First-principles data

monoclinic TiSiO4 (titanium orthosilicate) (P2/c), keeping the SnSiO4 lattice by DFT (PBEsol) → calculated E_g^dir 2.321 eV
Ba2HFCl2 (P-4m2) by DFT (PBEsol) → second-order elastic constant C33 59.00 GPa, second-order elastic constant C44 20.24 GPa, isotropic Poisson ratio (VRH) 0.298, longitudinal sound velocity v_l (polycrystalline) 3.945 km/s, v_t (polycrystal) 2.114 km/s, θ_D from the mean sound velocity 249.9 K
TiAgZn2 (Fm-3m) by r2SCAN+SOC → formation energy per atom -0.1 eV/atom
Rb3Al2GaBi3H3 (R3), +3% uniaxial strain along [1-100], other dimensions held by HSE06 hybrid DFT → average nearest-neighbour interatomic distance 2.221 Å
tetragonal AgLa2Pt (P4/mmm) by PBEsol+SOC → calculated E_g 0.0 eV
wurtzite BeS (P63mc), at 8 GPa by PET-OMat-S (machine-learned potential) → volume per atom 13 Å3/atom
Nb2V3Cr (Cmmm) by DFT (PBEsol) → bulk modulus B 195 GPa
Cs2Rb2HFBr2 (P2/m) by DFT (PBEsol) → bulk modulus B 13 GPa
monoclinic AlCa2GeP (P2_1/m) by HSE06 hybrid DFT (remark: doubtful: it includes the strain energy of another functional's geometry) → formation energy per atom -0.8 eV/atom
tetragonal Cu2Ni (I4/mmm), [110] axis strained uniaxially by -0.8% by optPBE-vdW (remark: without LO-TO splitting) → highest optical phonon frequency at Γ 237 cm^-1
trigonal InSiTe3 (P-31m), +2.4% (0001) biaxial strain by DFT-LDA → lowest zone-center optical phonon frequency (negative if imaginary) 24.16 cm^-1
tetragonal Cs2H4Mg (I4/mmm), [100] axis strained uniaxially by +0.8% by AM05 → volume per atom 20 Å3/atom [measured: unstrained Cs2H4Mg (Pnma): volume 23.59 Å³/atom (diffraction)]
rhombohedral Cl6INa (R-3) by DFT (PBEsol) (remark: without LO-TO splitting) → highest optical phonon frequency at Γ 282 cm^-1
tetragonal Ga3GeIr4 (P4/mmm) by DFT (PBEsol) → volume per atom 14 Å3/atom
AuH4WNS4 (I-4) by HSE06+D3(BJ) → electron effective mass 2.58 m0
monoclinic ordered Ba1.5Sr1.5OS2 (Cm) by BEEF-vdW → volume per atom 27 Å3/atom
spinel hafnium(IV) nitride by r2SCAN+D3(BJ) → maximum zone-centre phonon frequency ω_max of the modelled cell 825.7 cm^-1
AlB2-type hafnium diboride by optB88-vdW → volume per atom 10 Å3/atom [measured: volume 9.90 Å³/atom (diffraction)]
tetragonal NSc2Si2Y2 (I4/mmm) by r2SCAN meta-GGA → density of states within about 0.2 eV of the Fermi energy 0.789 states/eV per atom
cubic Au3Se4V (P-43m), +1.5% (110) biaxial strain, out-of-plane dimension fixed by PET-MAD-S 1.6 (machine-learned potential) → lowest zone-center optical phonon frequency (negative if imaginary) 17.74 cm^-1
HfZr3O8 (P1) by r2SCAN meta-GGA → low-frequency dielectric constant 19
orthorhombic CGe3Si2Sn2 (Amm2) by GFN1-xTB (tight binding) → volume per atom 22 Å3/atom
monoclinic Ga2MgSe2Te2 (C2), +2% (100) biaxial strain by DD-RSH-CAM → calculated E_g 2.5 eV
orthorhombic AlMg6Sn (Amm2) by r2SCAN meta-GGA → mass per unit volume 2.792 g/cc, average nearest-neighbour interatomic distance 3.083 Å